PET-OMat-S (machine-learned potential) predicts that Sc₄RhCu₂In (R3̄m) has a volume per atom of 18.5 Å3/atom.
r2SCAN gives In3Al2N3Sb2 (Imm2) a volume per atom of 19.6 Å3/atom.
PBEsol gives PbZnTe2 (R-3m) (at 1.5 GPa) a volume per atom of 26.7 Å3/atom.
r2SCAN+rVV10 gives C11b NbSi2 (I4/mmm) a volume per atom of 14.6 Å3/atom. When NbSi2 (P6222) is measured, the volume is 14.60 Å³/atom (diffraction).